{"compound": "rhombohedral-stacked WSe2 bilayer in the AbA BcB configuration", "system": "at -4% biaxial strain, sites lettered from the bottom, anions in capitals", "method": "rev-vdW-DF2", "remark": "not checked against measurements", "theoretical band gap [eV]": 1.2}
{"compound": "Pt", "space_group": "Fm-3m", "method": "rev-vdW-DF2", "atomic volume [Å³ per atom]": 15, "experiment": "volume = 15.08 Å³/atom (diffraction)"}
{"compound": "perovskite compound SrTiO3", "system": "(001) film at -1% biaxial strain, space group I4cm", "method": "DD-PBE0 on r²SCAN+rVV10 geometries", "remark": "not checked against measurements", "theoretical band gap [eV]": 3.5}
{"compound": "Ca3 Hg2", "space_group": "No. 127", "system": "r2SCAN structure", "method": "r²SCAN with spin–orbit coupling", "Fermi velocity averaged over the Fermi surface [×10⁵ m/s]": 4.42}
{"compound": "gas-phase reaction SiMe3(NC4H8) + H2O → SiMe3(OH) + pyrrolidine", "system": "NC4H8: pyrrolidino", "method": "CCSD(T)//PBE0-D3(BJ)", "remark": "not checked against measurements", "ΔH(298 K) of reaction [kJ/mol]": -36.7}
{"compound": "calcium vacancy on the calcium-terminated (311) face of C15-type Al2Ca", "system": "ideal cut, lowest-energy termination", "method": "r2SCAN meta-GGA", "remark": "not checked against measurements; its lowest form is Al vacancy plus Al on Ca's site; this ideal face wouldn't be stable in equilibrium", "effective formation energy at 300 °C relative to the stoichiometric bulk crystal [eV]": 0.86}
{"compound": "amorphous-phase In2O3", "system": "In atom (bonded to 5 O at 2.13 to 2.17 Å), defect-free, quenched sample 4", "method": "HSE06 on r²SCAN geometries", "remark": "such values missed their lab check, which had only other elements; a learned potential made the glass", "nuclear quadrupole interaction constant C_Q(¹¹⁵In) [MHz]": 267}
{"compound": "clean ruthenium (0001) surface", "system": "ordered monolayer of the thiol C10H5F17S (R-SH → RS* + ½ H2, R = 1H,1H,2H,2H-perfluorodecyl), 3.17 molecules per nm², 2 per cell", "method": "optB88-vdW on rev-vdW-DF2 geometries", "remark": "not checked against measurements", "average reaction energy per adsorbate (uncoated surface and gas as reference, negative = favourable) [eV]": -3.17}
{"compound": "H-terminated Si(111) (one H per surface Si atom)", "system": "etch step (*Si)Si(OH)3 → *Si(OH) + Si(OH)2(g) (Si(OH)2 leaving), 1.15 nm² cell", "method": "HSE06-D3(BJ)//r²SCAN+rVV10 with a ωB97M-V cluster correction", "remark": "r2SCAN+rVV10 missed its lab check on desorption", "energy change on reaction to the separated products [eV]": 2.06}
{"compound": "amorphous-phase InGaZnO4", "system": "In atom (bonded to 6 O; 2.63 Å from the defect) at interstitial H (charge +1; as a hydroxyl; nearest metals Zn at 2.5 Å, Zn at 2.5 Å, In at 2.6 Å, In at 2.8 Å and In at 3.1 Å)", "method": "LAK on r²SCAN geometries", "remark": "such values missed their lab check, which had only other elements; a learned potential made the glass; includes a lasting rearrangement of the glass", "nuclear quadrupole interaction constant C_Q(¹¹⁵In) [MHz]": 266}
{"compound": "three-coordinated Si defect (2 × Si, 1 × O neighbors) near the interface of Si(001) with HfSiO4", "system": "0.6 Å into the Si from interface 2, the lower (001) face of Si against HfSiO4, total charge +1, reaction: Si-H + H on an anion → bare Si + H2", "method": "r²SCAN + transition-state theory with a kT/h prefactor", "remark": "one path at one site in one model; the same calculation in HSE06 missed its lab check", "log10 k_−1 (k_−1 in s⁻¹, reverse step, ZPE-corrected) at 125 °C": 10.4, "log10 k_−1 (k_−1 in s⁻¹, reverse step, ZPE-corrected) at 400 °C": 11.7}
{"compound": "the aqueous cleavage of the Si-Si bond of Si(SiH3)3-SiH3 (a cluster model of silicon) by HF", "system": "3 further explicit waters, etchant at 1 mol/L, associative path", "method": "ωB97M-V/C-PCM//B3LYP-D4", "remark": "this method missed its lab check", "maximum Gibbs energy rise from the reactants or any minimum to a later transition state at 25 °C [kJ/mol]": 158.4, "log₁₀(k_TST/s⁻¹) per bond (25 °C, [etchant] = 1 M)": -15.0}
{"compound": "gas-phase reaction MoOF4 + SiH3OH → MoO(OSiH3)F3 + HF", "system": "second reactant: a molecular model of a lone silanol, in its smallest model; surface modeled: silica", "method": "CCSD(T)//ωB97X-D3(BJ)", "remark": "not checked against measurements; its basis overbinds saddles with such heavy atoms, so the barrier is probably too low", "ΔH‡ (298 K, singlet path, vs. separated reactants) [kJ/mol]": 4.3}
{"compound": "dissociative ionization of gas-phase TaOF by electron impact to give TaF⁺ + O + 2e⁻", "method": "r²SCAN-D4//ωB97X-D3(BJ)", "remark": "not checked against measurements", "minimum energy thermochemically required for the reaction at 0 K [eV]": 15.61}
{"compound": "dissociation of GeHFCl into GeFCl and H in the gas phase", "method": "r²SCAN-D4//ωB97X-D3(BJ)", "remark": "not checked against measurements", "bond cleavage energy at 0 K [eV]": 1.28}
{"compound": "pristine TiN(100)", "system": "(1-ethyl-1,4-cyclohexadiene)(ethylbenzene)ruthenium adsorbed on a full inhibitor layer of pyridine (bound by pyridine → C5H4N* + ½ H2; 4.5 per nm²), less one molecule per cell,, 1.78 nm² cell, gas at 10 Pa", "method": "transition-state theory on r²SCAN+rVV10", "remark": "not checked against measurements; its electronic state is in doubt; with estimated vibrations", "log10 θeq of the intact molecule at 250 °C, neglecting reactions": -9.8}
{"compound": "pristine GaN(10-10)", "system": "surface Ga atom (bonded to 3 N, and to Cl of the adsorbate; 0.1 Å below the adsorbate-free surface's top heavy atom; one of 2 alike) beside the adsorbed product of the step MoO2Cl2 → MoO2Cl* + Cl*, coverage 1.01 per nm²", "method": "PBEsol ΔSCF on r²SCAN+rVV10 geometries", "remark": "its lab check passed, but had no case like this; its calibration, in a metal, may not carry over; the product may have lower forms", "Ga 2p3/2 BE (vs. E_vac of the adsorbate-free surface, one-point calibration to experiment) [eV]": 1121.76}
{"compound": "α-cristobalite SiO2 (101) with silanol number αOH = 4.9 nm⁻² (single silanols)", "system": "N atom (in a molecule with no bond to the surface; bonded to 2 C and Si; accepting an H bond from O) of intact adsorbed SiH(NMe2)3, coverage 0.61 per nm²", "method": "PBEsol ΔSCF on r²SCAN+rVV10 geometries", "remark": "not checked against measurements", "EB(N 1s) − EB(N 1s, N bonded to 2 C and Si in gas-phase SiH(NMe2)3) [eV]": 0.34}
{"compound": "tetragonal P4mm PbTiO3(001) ferroelectric capacitor with Pt(001) electrodes under short-circuit boundary conditions", "system": "17 cation planes thick, ending in TiO2, fcc Pt strained to fit the film, abrupt single-domain model, with Sn in place of all the outermost cations at its top interface, polarized away from the top interface, at the interface that the polarization points away from", "method": "r²SCAN+rVV10", "remark": "not checked against measurements", "interplanar distance from the film's interfacial cation layer to the nearest electrode plane [Å]": 2.66, "vertical buckling in the electrode's terminating layer at the interface [Å]": 0.00, "Q_Bader/A of the electrode's nearer half [e/nm²]": 1.98, "average net charge on the film's outermost oxygen atoms from Bader analysis [e]": -1.17, "maximum height of the film's O atoms above its outermost cation plane [Å]": 0.53}
{"compound": "gas-phase dissociative electron attachment e⁻ + SnMe2I → SnMe2 + I⁻", "method": "ωB97M-V//ωB97X-D3(BJ)", "remark": "not checked against measurements", "minimum energy thermochemically required for the reaction at 0 K [eV]": -1.17}
{"compound": "the reaction dmap* → CH3CHCH2N(CH3)CH3* + O* on Ni/Si-terminated NiSi(111)", "system": "dmap: 1-dimethylamino-2-propoxide", "method": "harmonic transition-state theory on r²SCAN+rVV10//rev-vdW-DF2", "remark": "the same calculation in rev-vdW-DF2 missed its lab check on barriers; further bonds break past the saddle", "log10(kf/s⁻¹) at 200 °C": 2.7, "log10(kf/s⁻¹) at 300 °C": 4.6, "log10(kf/s⁻¹) at 400 °C": 5.9, "lg(k_rev/s⁻¹) at 300 °C, site-normalised, unit coverages": -7.4}
{"compound": "beta-Ga2O3", "system": "C interstitial (C_i), in its lowest form at each charge", "method": "r2SCAN meta-GGA", "remark": "not checked against measurements", "relaxation volume in charge state +2 with the Fermi level at the valence band maximum [Å^3]": 11.2, "relaxation volume ΔV_rel of the +2 charge state, Fermi energy at the conduction band edge [Å^3]": 25.7, "formation energy shift per percent of tensile biaxial (001) strain, q = +2, at EF = EV [meV/%]": 16, "strain sensitivity of the charged-state formation energy at the VBM, q = +2, uniaxial tensile stress along [100], signed per unit tensile strain [meV/%]": 73}
{"compound": "w-Al0.75Sc0.25N with mutually compensating cation and nitrogen vacancies (4.17% and 4.17% of the respective sublattices)", "system": "stress-free, one quasi-random Al34Sc12N46 cell", "method": "r²SCAN+rVV10", "basal-plane static dielectric constant at fixed strain": 9.11, "static dielectric constant along c at fixed strain": 14.88}
{"compound": "loss of one I atom from adsorbed Al(CH3)3I to the Mo(111) surface, leaving Al(CH3)3* and I*", "method": "harmonic transition-state theory on rev-vdW-DF2", "remark": "this method missed its lab check on barriers", "log10(kf/s⁻¹) at 200 °C": 10.5, "log10(kf/s⁻¹) at 300 °C": 10.8, "log10(kf/s⁻¹) at 400 °C": 11.0, "lg(k_rev/s⁻¹) at 300 °C, site-normalised, unit coverages": -7.2}
{"compound": "electron-impact fragmentation of SiI2 gas into the cation SiI⁺ and the atomic anion I⁻", "method": "CCSD(T)//ωB97X-D3(BJ)", "remark": "not checked against measurements", "minimum energy thermochemically required for the reaction at 0 K [eV]": 6.99}
{"compound": "the gas-phase reaction HfCp(NMe2)3 + H2O → HfCp(NMe2)2(OH) + HNMe2", "method": "ωB97M-V//PBE0-D3(BJ)", "remark": "not checked against measurements; the reactants first form a complex; the barrier from the reactants' complex may be much higher", "single-step enthalpy of the transition state relative to separated reactants at 298 K [kJ/mol]": -12.2, "single-step activation free energy from separated reactants at 298 K and 1 bar [kJ/mol]": 40, "single-step activation free energy from separated reactants at 500 K and 1 bar [kJ/mol]": 75, "single-step activation free energy from separated reactants at 700 K and 1 bar [kJ/mol]": 109}
{"compound": "solid Au(C11H20N2)(Me) (C11H20N2 has SMILES CC(C)(C)n1[c-][n+](C(C)(C)C)cc1)", "system": "molecular crystal, space group P21/c, 8 formula units per primitive cell", "method": "PBE0-D4//rev-vdW-DF2", "remark": "the same calculation in rev-vdW-DF2 missed its lab check on differences between like compounds", "sublimation energy excluding zero-point and thermal contributions [kJ/mol]": 107.4, "sublimation enthalpy at 298 K, estimated as the static lattice energy magnitude minus 2RT [kJ/mol]": 102.4, "dispersion component (D4) of the static energy of sublimation [kJ/mol]": 106.7}
{"compound": "Sn⁺ + CF3 + 2e⁻ product channel in the electron ionization of gas-phase Sn(CF3)", "method": "PBE0-D3(BJ)//ωB97X-D3(BJ)", "remark": "not checked against measurements", "minimum energy thermochemically required for the reaction at 0 K [eV]": 9.34}
{"compound": "loss of one H atom from adsorbed CHCHCHCCCHO to the Rh(211) surface, leaving CCHCHCCCHO* and H*", "method": "RPBE//rev-vdW-DF2", "intrinsic activation energy of the surface step, from the adsorbed reactant [eV]": 0.49}
{"compound": "a-HfO2 (6.7 OH/nm²)", "system": "reaction O-H* + HfCp(NMe2)3 → O-Hf(C5H5)(NMe2)2* + HNMe2 (HfCp(NMe2)3 = (cyclopentadienyl)tris(dimethylamido)hafnium) at a full inhibitor layer of trimethoxy(propyl)silane (bound by Si(nPr)(OMe)3 + H* → SiC5H13O2* + CH4O; 2.5 per nm²), less one molecule per cell,, 1.19 nm² cell", "method": "rev-vdW-DF2//r²SCAN+rVV10", "remark": "not checked against measurements; one patch of a glass that a learned potential made", "transition-state level, with the zero of energy at the separated reactants [eV]": 0.68, "Ea from the adsorbed state [eV]": 1.61, "change in transition-state energy on inhibition, inhibited minus uninhibited, most favourable site on each surface [eV]": 2.09, "E(adsorbed products) − E(separated reactants) [eV]": -0.04, "energy of the separated products relative to the separated reactants [eV]": -0.18}
{"compound": "the reaction HCN* → CN* + H* on W(110)", "method": "r²SCAN+rVV10//rev-vdW-DF2", "remark": "not checked against measurements", "reaction energy with each species adsorbed separately [eV]": -0.16}
{"compound": "zinc-blende GaP", "space_group": "No. 216", "system": "N replacing P paired with a P monovacancy (N_P–V_P), in its lowest form at each charge", "method": "r2SCAN meta-GGA", "remark": "not checked against measurements", "lowest principal value of the force dipole tensor at defect charge q = -1, Fermi level at the top of the valence band (positive when it dilates the crystal) [eV]": -28.0, "intermediate principal value of the force dipole tensor (elastic dipole, positive for dilation of the crystal) in the -1 charge state, EF at the valence band top [eV]": -26.7, "largest eigenvalue of the defect force-dipole tensor at charge -1, with the Fermi level at the valence band edge (positive when the defect expands the lattice) [eV]": -11.4}